HfZrTi2Ge2 (space group No. 99), (1,1) superlattice | WC (remark: doubtful: it includes the strain energy of another functional's geometry) | heat of formation -0.77 eV atom⁻¹
CoIrNiPtCu6 (space group No. 1), (2,2) superlattice | PET-OMat-S (machine-learned potential) | incompressibility 173 GPa
Li2MnBr2Cl2 (space group No. 65), (1,1) superlattice | SevenNet-l3i5 (machine-learned potential) | Θ_D (elastic) 227.4 K
K2AlInSb2 (space group No. 10), (2,2) superlattice | HSE | mass per unit volume 3.675 g/cc | mean nearest-neighbour distance 3.010 Å | a-axis lattice constant 8.174 Å | cell parameter along the b axis 4.564 Å | unit-cell parameter c 11.39 Å | β (conventional cell) 99.71 degrees
CuAu-ordered CuInS2 (space group P-4m2) | LDA | Hill-averaged shear modulus G_H 28.04 GPa | modulus of elasticity (Hill average) 75.58 GPa | c11 132.3 GPa | c12 45.78 GPa | c13 70.31 GPa | c33 106.2 GPa
hcp niobium | PET-MAD-S 1.6 (machine-learned potential) | volume per atom 18.7 Å³/atom; vs experiment: Nb (Im-3m): volume 18.07 Å³/atom (diffraction)
FeWP2 (space group P63/mmc) | PET-OMat-S (machine-learned potential) | volume per atom 13.3 Å³/atom
Nb2CoIrNi8 (space group No. 115), (1,1) superlattice | r²SCAN | calculated electronic band gap 0.00 eV
CuBSeS (space group No. 24), (1,1) superlattice | HSE | mass per unit volume 4.968 g/cc | mean nearest-neighbour distance 2.068 Å | a-axis lattice constant 5.072 Å | cell parameter along the b axis 5.283 Å | unit-cell parameter c 9.249 Å | average distance from Se to its 2 nearest neighbors 2.076 Å
SnZnS2, 2D sheet, bilayer, one layer rotated by 180°, S directly above S | HSE | calculated electronic band gap 0.00 eV
Ti2Si (space group No. 129) | HSE | incompressibility 143 GPa
PbSeS (space group P21212), 2 + 2 superlattice | LDA | absorption edge at α = 10 μm⁻¹ 1.047 eV | reflectance at 589 nm 35.43 % | refractive index at 589 nm 3.390 | extinction coefficient κ (λ = 589 nm) 1.315 | refractive index at 193 nm 1.335 | extinction coefficient κ (λ = 193 nm) 1.780